* SmTlS2 (R-3m), bismuth on the samarium site (BiSm), 1 in 7: DFT-PBEsol density of states within about 0.4 eV of the Fermi level 1.541 states/eV per atom, spin polarisation near the Fermi level 92.98 %, net spin moment of the cell 30.23 μB, largest spin moment on one atom 5.251 μB
* Sr5Cu3 (Fmmm), neutral vacant copper site (VCu) (9-fold site), 32-atom cell: DFT-HSE06 density of states within about 0.4 eV of the Fermi level 0.616 states/eV per atom
* Zr3VIn2C2 (P3m1), (11-20) slab, 8.1 Å film: DFT (LDA) work function 3.54 eV
* Ti2Ga (Cmcm): DFT-PBEsol formation energy -0.39 eV/atom; vs experiment: Ti2Ga (P63/mmc): formation enthalpy = -117 kJ/mol (give or take 0.015, by high-temperature direct synthesis calorimetry)